First-principles data

## HfTaCP in P-6m2
PBEsol results
formation enthalpy: -1.05 eV atom⁻¹

## CdZnSb<sub>3</sub>As in P4<sub>1</sub>
r²SCAN results
formation enthalpy: -0.08 eV atom⁻¹

## CsInSi7Te12 in P1
HSE06 results
formation enthalpy: -0.25 eV atom⁻¹

## IrGa2 in Fm-3m
r2SCAN+rVV10 results
formation enthalpy: -0.41 eV atom⁻¹

## ordered In<sub>0.5</sub>Ga<sub>2.5</sub>S<sub>4</sub> in Cc
r2SCAN+rVV10 results
formation enthalpy: -0.78 eV atom⁻¹

## CuNOF<sub>4</sub> in P-1
r2SCAN+rVV10 results
formation enthalpy: -1.18 eV atom⁻¹

## Ni2FeS3 in Pmmn
r²SCAN results
formation enthalpy: -0.44 eV atom⁻¹

## Mg<sub>7</sub>NiO<sub>8</sub> in R-3m
r2SCAN+U results
formation enthalpy: -2.82 eV atom⁻¹

## InTe<sub>2</sub> in P-3m1
r2SCAN+rVV10 results
formation enthalpy: -0.24 eV atom⁻¹

## NiGeO<sub>4</sub> in P2/m, spin polarisation off
r²SCAN results
formation enthalpy: -1.27 eV atom⁻¹

## C14 MgCo2 in P63/mmc
r²SCAN results
formation enthalpy: 0.02 eV atom⁻¹

## Na2Pd5P3 in C2/c
r²SCAN results
formation enthalpy: -0.53 eV atom⁻¹

## BaPbSn<sub>2</sub>O<sub>6</sub> in R3
r2SCAN+rVV10 results
formation enthalpy: -2.10 eV atom⁻¹

## La4SbO3SeF in P2
r²SCAN results
formation enthalpy: -3.22 eV atom⁻¹

## titania in C2/m
r²SCAN results
formation enthalpy: -3.30 eV atom⁻¹
measured: TiO2 (phase not stated): formation enthalpy -944 kJ/mol (298 K)

## VW<sub>7</sub> in Im-3m
r2SCAN+rVV10 results
formation enthalpy: -0.05 eV atom⁻¹

## Tl<sub>2</sub>Pb<sub>2</sub>VO<sub>5</sub> in P2<sub>1</sub>/m
r2SCAN+U results
formation enthalpy: -1.50 eV atom⁻¹

## VMoO<sub>5</sub>F in P-1
r2SCAN+U results
formation enthalpy: -2.17 eV atom⁻¹

## NH<sub>4</sub>PbF<sub>3</sub> in R3c
optB86b-vdW results
formation enthalpy: -1.40 eV atom⁻¹

## CrVO4-type indium vanadate
r2SCAN+U results
formation enthalpy: -2.21 eV atom⁻¹

## AlSi2C2N in P3m1
r2SCAN+rVV10 results
formation enthalpy: -0.74 eV atom⁻¹

## osarsite (OsAsS) in P21/c
r2SCAN+rVV10 results
formation enthalpy: -0.45 eV atom⁻¹

## LaB in Cmcm
r2SCAN+rVV10 results
formation enthalpy: -0.36 eV atom⁻¹

## FeO2 in P42/mnm
r2SCAN+U results
formation enthalpy: -1.27 eV atom⁻¹

## Mg<sub>6</sub>Cd<sub>2</sub>SeS<sub>7</sub> in P3m1
r²SCAN results
formation enthalpy: -1.43 eV atom⁻¹

## LiRaN in P2<sub>1</sub>3
r2SCAN+rVV10 results
formation enthalpy: -0.43 eV atom⁻¹

## zinc diarsenide in Pna2<sub>1</sub>
r²SCAN results
formation enthalpy: -0.22 eV atom⁻¹
measured: ZnAs2 (P21/c): formation enthalpy -73.61 kJ/mol (emf of a molten-salt cell)

## KCaCrO<sub>4</sub>F in P2<sub>1</sub>/c
r²SCAN results
formation enthalpy: -2.65 eV atom⁻¹

## Ni5GeO8 in R-3m
r2SCAN+U results
formation enthalpy: -1.25 eV atom⁻¹

## Mg2Hf2OHF13 in P1
r2SCAN+rVV10 results
formation enthalpy: -3.41 eV atom⁻¹

## α-nickel monosulfide in P6<sub>3</sub>/mmc
r²SCAN results
formation enthalpy: -0.49 eV atom⁻¹
measured: formation enthalpy -92.8 kJ/mol (NiAs type, 298 K)

## Sn<sub>3</sub>Te<sub>2</sub>Se in Cmc2<sub>1</sub>
r2SCAN+rVV10 results
formation enthalpy: -0.33 eV atom⁻¹